{"formula": "HfTiGeSi3", "sg": "C2", "case": "substitutional Sb impurity at the Ge site (Sb_Ge), 25% Sb-doped", "xc": "PBEsol", "density of states within about 0.4 eV of the Fermi energy [states/eV per atom]": 0.311}
{"formula": "SrInAl2Sb", "sg": "P3m1", "case": "(11-20) surface, 6.8 Å film", "xc": "PET-OMAD-S (machine-learned potential)", "γ_surf [J m⁻²]": 0.48}
{"formula": "In2NP", "sg": "R3m", "xc": "PBEsol", "lattice parameter a [Å]": 3.818, "unit-cell parameter c [Å]": 19.15, "density [g/cm^3]": 5.658, "⟨dNN⟩ [Å]": 2.267, "min. internuclear distance [Å]": 2.163}
{"formula": "MoN", "sg": "P6_3/mmc", "case": "substitutional O impurity at the N site (O_N), substitution level 1/16", "xc": "PBEsol", "lattice parameter a [Å]": 2.831, "unit-cell parameter c [Å]": 11.34, "average of the 6 shortest interatomic distances from the doping site [Å]": 2.211, "lattice volume change on a per-atom basis [%]": 0.320}
{"formula": "Pd3Ni3GeSi2", "sg": "P-6", "case": "substitutional In impurity at the Si site (In_Si) (next to 6 Ni and 3 Pd), 16.7% In-doped", "xc": "PBEsol", "density of states within about 0.4 eV of the Fermi energy [states/eV per atom]": 0.328}
{"formula": "Zn3SSe2", "sg": "P3m1", "case": "substitutional As impurity at the Se site (As_Se) (site 1 of 2), substitution level 1/8", "xc": "r2SCAN0", "calculated maximum gap around the Fermi energy [eV]": 2.211, "calculated HOMO-LUMO energy gap ΔEHL [eV]": 0.000}
{"formula": "NaLiCl2(110)", "sg": "P4/mmm", "case": "8.1 Å thick", "xc": "HSE06", "calculated minimum direct energy gap [eV]": 6.547}
{"formula": "WMoS3O", "sg": "Amm2", "xc": "PBE", "density of states within about 0.4 eV of the Fermi energy [states/eV per atom]": 0.558}
{"formula": "γ''-Ni3Nb", "sg": "I4/mmm", "xc": "PET-OMat-S (machine-learned potential)", "volume per atom [Å³ per atom]": 12.4, "experimental value": "volume = 12.14 Å³/atom (diffraction)"}
{"formula": "ZrHfO4", "sg": "I-4m2", "case": "Bi substituting for Hf, 1 in 5", "xc": "PBE", "calculated maximum gap around the Fermi energy [eV]": 2.554, "calculated HOMO-LUMO energy gap ΔEHL [eV]": 0.222}
{"formula": "Ca3MgF8", "sg": "Pm-3m", "xc": "revPBE", "calculated VBM–CBM gap [eV]": 6.44}
{"formula": "LuNaSSe(110)", "sg": "I4_1md", "case": "11.9 Å thick", "xc": "PBE", "ionization potential (IP) [eV]": 4.97}
{"formula": "Hf3ZrN4", "sg": "Pm-3m", "xc": "PBE", "formation enthalpy [eV/atom]": -1.71}
{"formula": "ScNi2", "sg": "Fd-3m", "case": "substitutional Fe impurity at the Ni site (Fe_Ni), substitution level 1/16", "xc": "PET-OMat-S (machine-learned potential)", "ΔE_sub [eV]": 0.50}
{"formula": "LaLuO3", "case": "slab model of the (11-20) surface, approximately 8 Å thick, indexed in the unit cell of the ordered structure", "xc": "PBE0@PBE", "calculated minimum direct energy gap [eV]": 5.375}
{"formula": "In4Se3S", "sg": "C2/m", "xc": "MACE-MPA-0+D3(BJ) (machine-learned potential)", "frequency of the lowest Γ-point optical mode (negative values denote imaginary frequencies) [cm⁻¹]": 17.61}
{"formula": "TaVH(010)", "sg": "Cm", "case": "8.1 Å thick", "xc": "PBEsol", "γ_surf [J m⁻²]": 2.87}
{"formula": "Ge8S4TeSe3", "sg": "Cm", "xc": "LDA", "calculated VBM–CBM gap [eV]": 0.65}
{"formula": "ScAl3O6", "sg": "Cm", "case": "neutral O vacancy (V_O) (next to 1 Al and 2 Sc), 30-atom supercell, referenced to the pure elements", "xc": "WC", "remark": "doubtful: it includes the strain energy of another functional's geometry", "formation energy [eV]": 6.56}
{"formula": "TaVNb4N6", "sg": "P-62m", "xc": "PBEsol", "formation enthalpy [eV/atom]": -1.35}
{"formula": "NaYS2", "sg": "R-3m", "xc": "HSE06@PBE", "calculated maximum gap around the Fermi energy [eV]": 3.392, "calculated HOMO-LUMO energy gap ΔEHL [eV]": 3.392, "experimental value": "NaYS2 (R-3m): band gap = 4.01 eV (doped, band edge in photoluminescence excitation)"}
{"formula": "NaCl-type GdS", "case": "neutral S interstitial (S_i), supercell of 32 atoms", "xc": "PBEsol", "remark": "not the ground state; doubtful", "total magnetization of the cell [μ_B]": 108.5}
{"formula": "3R-GaSe", "case": "ultrathin sheet, 2-layer", "xc": "HSE06@PBE", "calculated minimum direct energy gap [eV]": 2.267, "experimental value": "GaSe (R3m): band gap = 2.3 eV (film, doped, 3 layers, 77 K, Scanning tunnelling spectroscopy)"}
{"formula": "CsKAgInCl6", "sg": "F-43m", "xc": "WC", "remark": "doubtful", "hole conductivity effective mass (directional harmonic mean) [m_0]": 0.602}
{"formula": "zinc-blende GaSb(110)", "case": "8.8 Å thick", "xc": "LDA", "CBM depth below vacuum [eV]": 4.31, "experimental value": "electron affinity = 4.06 eV (single crystal, (110) face, photoelectric threshold minus gap)"}
{"formula": "HfPtS2Se2", "sg": "Pm", "xc": "HSE06@PBE", "calculated maximum gap around the Fermi energy [eV]": 1.201, "calculated HOMO-LUMO energy gap ΔEHL [eV]": 1.201}
{"formula": "Hf4Al2CN", "sg": "P-3m1", "xc": "PBEsol", "lattice parameter a [Å]": 3.207, "unit-cell parameter c [Å]": 14.21, "density [g/cm^3]": 10.41, "⟨dNN⟩ [Å]": 2.410, "min. internuclear distance [Å]": 2.230}
{"formula": "FeB(001)", "sg": "Cmcm", "case": "8.9 Å thick", "xc": "PBEsol", "γ_surf [J m⁻²]": 3.47}
{"formula": "elpasolite-type Cs2AgInF6", "xc": "r2SCAN", "formation enthalpy [eV/atom]": -2.65}
{"formula": "TaW2S6", "case": "ultrathin sheet", "xc": "PBE", "WF [eV]": 5.70}
{"formula": "SrCuP", "sg": "P6_3/mmc", "case": "substitutional Ni impurity at the Cu site (Ni_Cu), 12.5% Ni-doped", "xc": "PBEsol", "lattice parameter a [Å]": 4.034, "unit-cell parameter c [Å]": 8.493, "average of the 3 shortest interatomic distances from the doping site [Å]": 2.283, "lattice volume change on a per-atom basis [%]": -0.527}
{"formula": "InAs", "case": "(110) film, about 11 Å thick, with P for the outermost As", "xc": "PBEsol", "CBM depth below vacuum [eV]": 4.37}